[DFT-r2SCAN] ScSbO4 in P21/c: lattice thermal conductivity κ_a at room temperature from r2SCAN BTE calculations = 23.06 W m-1 K-1, lattice thermal cond. κ_latt ∥ b (T = 300 K, r2SCAN, Boltzmann eq.) = 19.97 W m-1 K-1, lattice thermal conductivity along the c axis at room temperature (BTE, r2SCAN) = 23.13 W m-1 K-1, phonon mean free path at which the normalized cumulative κ_L reaches 0.5 (BTE with r2SCAN, T = 300 K) = 67.9 nm, isotopically pure average lattice thermal conductivity at room temperature (r2SCAN, BTE) = 21.38 W m-1 K-1, four-phonon contribution to the total scattering rate of heat-carrying phonons at room temperature (BTE, r2SCAN) = 3.0 %
[DFT-r2SCAN] NbMo2Ga in Fm-3m: elastic shear modulus = 37.7 GPa, Young's modulus (Y) = 107 GPa
[HSEsol] Ba3SiO in P63/m (remark: without LO-TO splitting): highest phonon wavenumber at q = 0 (without LO–TO splitting) = 379 1/cm
[DFT-HSE06] Li2YScGe2 in P-4m2: computed E_g = 0.94 eV
[DFT-r2SCAN] Li2CuVSe2S2 in Pmm2: incompressibility = 18 GPa
[DFT-HSE06] Cs2HgGe in Cmcm: computed minimum vertical gap between the valence and conduction bands = 0.55 eV
[DFT-r2SCAN] TaO(AsO4) in P212121: mass per unit volume = 5.23 g/cc, energy relative to competing phases = -56 meV per atom, E_coh per atom = 5.80 eV/atom
[HSEsol] CaScAsF2 in P3m1: total (electronic + ionic) dielectric constant = 19.3
[r²SCAN+rVV10] Rb2GeBr6 in Fm-3m: incompressibility = 18 GPa
[G0W0 from r²SCAN (with r²SCAN's spin-orbit coupling added)] Rb2BiTaO6 in Fm-3m: computed minimum direct band gap (G0W0+SOC) = 2.26 eV, computed energy difference between the lowest direct and fundamental quasiparticle gaps (G₀W₀ including spin–orbit coupling) = 0.04 eV
[Boltzmann equation in PET-MAD, on a structure that the potential relaxed and DFT didn't] BaGaSiH in P3m1, temperature: 300: off-diagonal share of the lattice thermal conductivity at room temperature in an MLIP-based BTE calculation = 0.00 %, fractional four-phonon scattering rate Γ_4/Γ_tot of heat-carrying phonons at room temperature from the Boltzmann transport equation (BTE) using an ML interatomic potential = 12.0 %, phonon mean free path at which the normalized cumulative κ_L reaches 0.5 (BTE with an MLFF, T = 300 K) = 89.6 nm, lattice thermal conductivity κ_a at room temperature (Boltzmann transport, ML potential) = 9.55 W m-1 K-1, bb component of the lattice thermal conductivity tensor at room temperature (BTE with MLIP force constants) = 9.55 W m-1 K-1, κ_L along c at room temperature (MLIP-BTE) = 7.37 W m-1 K-1
[DFT-r2SCAN] Ba2RhCd(10-1) surface in P21/m: E_surf = 0.24 J m-2
[revTPSS] CuBe in Pm-3m: net magnetic moment μ = 0.00 μB/atom
[r²SCAN+rVV10] HgZnSnTe4 in I-4: mass per unit volume = 6.37 g/cc, energy relative to competing phases = 18 meV per atom, E_coh per atom = 2.54 eV/atom
[r²SCAN+rVV10] Ba2ThTe4 in Pbam: incompressibility = 33 GPa
[DFT-r2SCAN] Cu2CdSiTeSe3 in Cm: heat of formation = -0.40 eV/atom
[DFT-PBEsol] Na4Pd2O(041) surface in C2/c: work function φ = 2.37 eV
[DFT-r2SCAN] NiPt3H2 in R-3m (remark: the magnetic order is undecided): net magnetic moment μ = 0.06 μB/atom
[r²SCAN+rVV10] La8GeSb5 in I-4: elastic shear modulus = 29 GPa, Young's modulus (Y) = 75 GPa
[DFT-r2SCAN] Zn2GeO4 in P4122: heat of formation = -1.75 eV/atom
[DFT-r2SCAN] PdAgAu(116) surface in I41/amd: work function φ = 4.92 eV
[anisotropic Eliashberg theory in r²SCAN] TmTa3B8 in P6/mmm: Tc within anisotropic Migdal-Eliashberg theory at the r2SCAN level = 1.0 K
[r²SCAN+rVV10] Pb2AsS in R-3m: transport spin polarization (negative if minority spins dominate) = 0.00 %, √⟨v_F²⟩ = 5.91 10⁵ m/s, smallest unscreened plasma frequency for any polarisation direction = 4.90 eV, resistivity scaling figure of merit ρ_0 × λ = 12.4 10⁻¹⁶ Ω m², resistivity–mean free path product along the most favorable axis = 11.9 10⁻¹⁶ Ω m², ρλ along the worst axis = 13.6 10⁻¹⁶ Ω m²
[r²SCAN+rVV10] alpha-MnTe in P63/mmc: cell volume per atom = 24.0 Å3/atom; vs experiment: volume 24.89 Å³/atom (diffraction)
[Ziman's formula (on r²SCAN's electron-phonon coupling, with PBEsol's spin-orbit correction)] Li4Pd3Pt in P-6m2, spin-orbit: if heavy: temperature coefficient of the phonon-limited resistivity at room temperature (r2SCAN, with any spin-orbit correction) = 0.367 % per K
[DFT-r2SCAN] DyCuAl3 in I4mm: minimum over directions of the r2SCAN phonon-limited resistivity ρ at room temperature = 10.15 μΩ cm, maximum-to-minimum directional resistivity ratio from the r²SCAN functional = 1.86, Ziman resistivity ρ_e-ph at T = 77 K (r²SCAN) = 1.84 μΩ cm, phonon-limited temperature coefficient of resistivity α (r2SCAN, 300 K) = 0.374 % per K, electron transport lifetime τ_tr at room temperature (Drude model, r2SCAN) = 18.3 fs, unscreened plasma frequency ω_p from the r²SCAN functional = 4.72 eV
[DFT-r2SCAN] CuS2(210) surface in Pa-3: E_surf = 0.45 J m-2
[DFT-PBEsol] ordered In0.5Ga0.5(100) surface in P4/mmm: E_surf = 0.53 J m-2
[DFT-r2SCAN] Ta2PtC in P63/mmc: net magnetic moment μ = 0.00 μB/atom
[revTPSS] In2Ti5O12 in C2/m: heat of formation = -2.69 eV/atom
[DFT-r2SCAN] Ga6MoO12 in R-3: heat of formation = -1.97 eV/atom
[r²SCAN+rVV10] ZrBr2 in R-3m: incompressibility = 36 GPa